{"formula": "WRe8C", "sg": "P3m1, no. 156", "xc": "r²SCAN", "V/N [Å^3/atom]": 13.9}
{"formula": "silicon disulfide", "sg": "P42/nmc, no. 137", "xc": "HSE06", "V/N [Å^3/atom]": 31.4, "measured": "SiS2 (I-42d): volume 21.34 Å³/atom (diffraction)"}
{"formula": "Ba4HfTi3O12", "sg": "R3m, no. 160", "xc": "r²SCAN", "V/N [Å^3/atom]": 13.4}
{"formula": "K3GaO3", "sg": "P63/m, no. 176", "xc": "HSE06", "V/N [Å^3/atom]": 20.5}
{"formula": "YFe3CoSb12", "sg": "R-3, no. 148", "xc": "r²SCAN", "V/N [Å^3/atom]": 22.2}
{"formula": "Ra2ZrO4", "sg": "I4/mmm, no. 139", "xc": "HSE06", "V/N [Å^3/atom]": 17.7}
{"formula": "ZrTa2B6", "sg": "P6/mmm, no. 191", "xc": "r²SCAN", "V/N [Å^3/atom]": 9.5}
{"formula": "SiP3H", "sg": "R3, no. 146", "xc": "r²SCAN", "V/N [Å^3/atom]": 17.7}
{"formula": "Ni2(AsO4)F", "sg": "Cc, no. 9", "xc": "r2SCAN+U", "V/N [Å^3/atom]": 11.4}
{"formula": "YRe2SiC", "sg": "Cmcm, no. 63", "xc": "r²SCAN", "V/N [Å^3/atom]": 15.5}
{"formula": "CaLaMg2Au3Te2", "sg": "P4/nmm, no. 129", "xc": "r²SCAN", "V/N [Å^3/atom]": 26.0}
{"formula": "SrBeI4", "sg": "I41/amd, no. 141", "xc": "r2SCAN+rVV10", "V/N [Å^3/atom]": 39.1}
{"formula": "LiPd3H4", "sg": "Pbam, no. 55", "xc": "r²SCAN", "V/N [Å^3/atom]": 9.2}
{"formula": "InSbS3", "sg": "Pnma, no. 62", "xc": "r2SCAN+rVV10", "V/N [Å^3/atom]": 25.9}
{"formula": "TlCuCd2Sb2Se4S2", "sg": "I-4, no. 82", "xc": "r²SCAN", "V/N [Å^3/atom]": 27.4}
{"formula": "indium(III) fluoride", "sg": "Cmcm, no. 63", "xc": "r²SCAN", "V/N [Å^3/atom]": 17.9, "measured": "InF3 (R-3c): volume 15.19 Å³/atom (diffraction)"}
{"formula": "LaRu2Be6", "sg": "Cmmm, no. 65", "xc": "PBEsol", "V/N [Å^3/atom]": 12.5}
{"formula": "Ag9MgAl7Se16", "sg": "P-43n, no. 218", "xc": "r2SCAN+rVV10", "V/N [Å^3/atom]": 24.1}
{"formula": "Tl4Si2Te5Se", "sg": "P-1, no. 2", "xc": "r2SCAN+rVV10", "V/N [Å^3/atom]": 31.8}
{"formula": "La2TaVO8", "sg": "Cm, no. 8", "xc": "r²SCAN", "V/N [Å^3/atom]": 13.0}
{"formula": "CoSn-type PtTl", "xc": "r²SCAN", "V/N [Å^3/atom]": 21.9}
{"formula": "Na3SnBi2", "sg": "Fmmm, no. 69", "xc": "r2SCAN+rVV10", "V/N [Å^3/atom]": 27.4}
{"formula": "MgGa2SiAs4", "sg": "I-42m, no. 121", "xc": "r2SCANh", "V/N [Å^3/atom]": 23.0}
{"formula": "Cu(BF4)F", "sg": "C2/c, no. 15", "xc": "r2SCAN+U+rVV10", "V/N [Å^3/atom]": 11.7}
{"formula": "ThHTe", "sg": "P4/nmm", "xc": "r²SCAN", "V/N [Å^3/atom]": 21.3}
{"formula": "Ac3S4", "sg": "I-43d, no. 220", "xc": "r2SCAN+rVV10", "V/N [Å^3/atom]": 26.1}
{"formula": "KBiCl4", "sg": "P-1, no. 2", "xc": "r2SCAN+rVV10", "V/N [Å^3/atom]": 28.1}
{"formula": "CaOs3PtSb12", "sg": "R-3, no. 148", "xc": "r²SCAN", "V/N [Å^3/atom]": 24.3}
{"formula": "Na3W2O7", "sg": "P42/mnm, no. 136", "xc": "r2SCAN+rVV10", "V/N [Å^3/atom]": 12.0}
{"formula": "Cu2GaBSe4", "sg": "I-4", "xc": "r²SCAN", "V/N [Å^3/atom]": 19.3}
{"formula": "TmTh2Pt2AgSn3", "sg": "Amm2, no. 38", "xc": "r2SCAN+rVV10", "V/N [Å^3/atom]": 23.1}
{"formula": "HgGa4P4Se", "sg": "R3m, no. 160", "xc": "r²SCAN", "V/N [Å^3/atom]": 21.7}